CuAu-ordered InGaSb2 (P-4m2)
functional: RPBE
calculated band gap: 0.00 eV
experiment: Ga0.5In0.5Sb (alloy, F-43m): band gap = 0.43 eV

WMo3Te8 (Imm2, orthorhombic), +1% biaxial strain parallel to (010)
functional: rev-vdW-DF2
calculated band gap: 0.69 eV

Ga2Al2Sb3As (Pm, monoclinic)
functional: HSE06@PBE
calculated band gap: 0.83 eV

In6PAs2Sb3 (Cm, monoclinic), biaxially strained by +1% in the (100) plane, cell otherwise fixed
functional: DFT-PBE
calculated band gap: 0.00 eV

BiGaS2Te (Imm2, orthorhombic)
functional: DFT (LDA)
calculated band gap: 0.80 eV

SbGa3Al2N6 (Cm, monoclinic)
functional: HSE06@PBE
calculated band gap: 0.96 eV

RuMoCN (P-6m2, hexagonal), at 4 GPa
functional: DFT-PBEsol
calculated band gap: 0.00 eV

Li2NbBiO6 (R-3), +2.4% biaxial strain in the (0001) plane
functional: HSE06@PBE
calculated band gap: 2.87 eV

fluorite CaF2, +3% uniaxial strain parallel to [001]
functional: HSE06@PBE
calculated band gap: 9.30 eV
experiment: unstrained CaF2 (fluorite, Fm-3m): band gap = 12.0 eV

YLuO3 (P3m1), +3.6% biaxial strain in the (0001) plane
functional: LDA (VWN)
calculated band gap: 3.89 eV

cubic double perovskite Sr2ZnMoO6, +1% uniaxial strain parallel to [001]
functional: HSE03
calculated band gap: 3.17 eV
experiment: unstrained Sr2ZnMoO6 (I4/m): band gap = 2.7 eV (powder, diffuse reflectance)

InGa3O6 (Pc), on the lattice of Al3InO6
functional: DFT (LDA)
calculated band gap: 2.65 eV
experiment: In0.5Ga1.5O3 (alloy, monoclinic beta-Ga2O3 type (dominant), C2/m): band gap = 4.55 eV (film)